Pb3CdTeSe3 (space group P4mm, tetragonal)
functional: PET-OMAD-S (machine-learned potential)
atomic volume: 28 Å3/atom

RbMnO4 (space group Pnma, orthorhombic)
functional: DFT (PBEsol)
atomic volume: 17 Å3/atom
lab value: volume 17.42 Å³/atom (diffraction)

V4Co2Ni3 (space group Fmm2)
functional: r2SCAN meta-GGA
atomic volume: 11 Å3/atom

Ba3Sr3Mg2 (space group C2/m, monoclinic)
functional: DFT (PBEsol)
atomic volume: 47 Å3/atom

NiIn6Bi2 (space group P-62m)
functional: DFT (PBEsol)
atomic volume: 25 Å3/atom

H3GaNF3 (space group Aem2, orthorhombic)
functional: r2SCAN meta-GGA
atomic volume: 9 Å3/atom
lab value: volume 9.14 Å³/atom (diffraction)

SrNi2Ge2 (space group Fmmm)
functional: HSE06 hybrid DFT
atomic volume: 18 Å3/atom

BaSrBi (space group P4/nmm, tetragonal)
functional: DFT-LDA
atomic volume: 39 Å3/atom

RuAlGa (space group Fdd2, orthorhombic)
functional: HSE06 hybrid DFT
atomic volume: 14 Å3/atom

SrY2S3 (space group P-3m1, trigonal)
functional: r2SCAN meta-GGA
atomic volume: 23 Å3/atom

BaSrSn3O8 (space group Cm, monoclinic)
functional: r2SCAN meta-GGA
atomic volume: 16 Å3/atom

Hf3ZrIn4N8 (space group I4mm, tetragonal)
functional: DFT (PBEsol)
atomic volume: 12 Å3/atom